DFT results

SnGeBi$_{4}$Te$_{8}$ (C2/m, no. 12), -2.25% isotropic strain within the (001) plane by DFT-PBE → density of states within about 0.4 eV of the Fermi level 0.456 states/eV per atom
Pb$_{2}$SSe (P4/mmm, no. 123), pressurized to 4 GPa by PBE+SOC (remark: doubtful: the gap is so narrow that the bands may be crossed or inverted) → theoretical smallest direct gap 0.047 eV [experiment: PbS0.5Se0.5 (alloy, Fm-3m) at ambient pressure: band gap = 0.33 eV (300 K)]
super-tetragonal BiFeO$_{3}$, +1.6% isotropic strain within the (001) plane by LDA+U → electron effective mass 0.32 m_e
AgIn (P4/mmm, no. 123), fixed CuIn cell by DFT-r2SCAN → theoretical band gap 0.00 eV